Computed values

Compound & Symmetry & System & Theory & Remark & Calculated VBM–CBM gap [eV] & experiment \\
\hline
ordered In$_{0.5}$Al$_{0.5}$P$_{0.5}$As$_{0.5}$ & P3m1, no. 156 & (11$\bar{2}$0) face, t$_{film}$ = 4.1 Å & HSE06@PBE & - & 2.7 & - \\
Ge$_2$PbSi & P3m1, no. 156 & (11$\bar{2}$0) face, t$_{film}$ = 8.3 Å & PBEsol & - & 0.2 & - \\
Hf3S4Se2 & Cm & sheet, 1 layer & r2SCAN & - & 1.2 & - \\
Pr$_2$O$_3$ (dipraseodymium trioxide) & P$\bar{3}$m1, no. 164 & - & r2SCAN & - & 0.3 & band gap = 3.9 eV (single crystal, optical absorption edge) \\
PbFCl-type BrFSr & - & (100) face, t$_{film}$ = 6.3 Å & PBE0@PBE & - & 5.5 & - \\
tetradymite-type Sb$_2$SeTe$_2$ & R$\bar{3}$m, no. 166 & two-dimensional crystal, 3-layer slab & revPBE+D3 & - & 0.3 & bulk Sb2SeTe2 (R-3m): band gap = 0.34 eV (296 K, optical transmission) \\
ZrTeSe & - & sheet & HSE06 & doubtful: so small a gap may close between the k-points & 0.0 & - \\
rocksalt yttrium(III) nitride & Fm$\bar{3}$m, no. 225 & (110) face, t$_{film}$ = 8.6 Å & HSE06 & - & 0.7 & bulk YN (Fm-3m): band gap = 1.5 eV \\
ordered Hf$_{0.5}$Zr$_{0.5}$S$_2$ & C2/m, no. 12 & two-dimensional crystal, 1L & PBE0@PBE & - & 2.7 & - \\
Cu$_2$InSb & P$\bar{6}$m2, no. 187 & (11$\bar{2}$0) face, t$_{film}$ = 6.3 Å & AM05 & - & 0.0 & - \\
ordered ZnS$_{0.5}$Se$_{0.5}$ & Cm, no. 8 & (010) face, t$_{film}$ = 7.8 Å & PBE0@PBE & - & 4.2 & - \\
ordered SnS$_{0.5}$Se$_{0.5}$ & Pmc2$_1$, no. 26 & two-dimensional crystal, 1L & rev-vdW-DF2 & - & 1.2 & - \\
Ag$_2$Mg & Cmcm, no. 63 & - & r2SCAN & - & 0.0 & - \\
rocksalt zirconium(III) nitride & Fm$\bar{3}$m, no. 225 & (001) face, t$_{film}$ = 20.5 Å & PW91 & - & 0.0 & bulk ZrN (NaCl type, Fm-3m): band gap = 0 eV (a metal, no gap) \\
ordered CdSe$_{0.8}$Te$_{0.1}$S$_{0.1}$ & C222, no. 21 & - & HSE06@PBE & - & 1.2 & - \\
BeCdSe$_3$Zn & P3m1, no. 156 & (11$\bar{2}$0) face, t$_{film}$ = 5.9 Å & HSE06@PBE & - & 2.9 & - \\
KCl (muriate of potash) & - & (110)-oriented slab, roughly 8 angstroms thick & PBE & - & 4.1 & - \\
Au$_5$Pt & C2/m, no. 12 & - & LDA (VWN) & - & 0.0 & - \\
CuLiPb & P6$_3$/mmc, no. 194 & - & PBE & - & 0.0 & - \\
LiCl (lithium chloride) & P6$_3$mc, no. 186 & (11$\bar{2}$0) face, t$_{film}$ = 13.7 Å & HSE06@PBE & - & 7.1 & bulk LiCl (phase not stated): band gap = 9.4 eV (minimum gap) \\
2H-tungsten(IV) telluride & - & - & HSE06@PBE & - & 1.2 & WTe2 (1T', 6-layer polytype): band gap = 0.06 eV (quantum spin Hall monolayer on bilayer graphene/6H-SiC, scanning tunneling spectroscopy) \\
RhPb2 & I4/mcm & (101) surface, 8.9 Å film & r2SCAN & - & 0.0 & bulk RhPb2 (C16, I4/mcm): band gap = 0 eV (a metal, no gap) \\
GeRu$_2$Zn & P4/mmm, no. 123 & (110) face, t$_{film}$ = 4.2 Å & vdW-DF-cx & - & 0.0 & - \\
RbKZn2F6 & Fm-3m & - & r²SCAN+D3(BJ) & - & 4.6 & - \\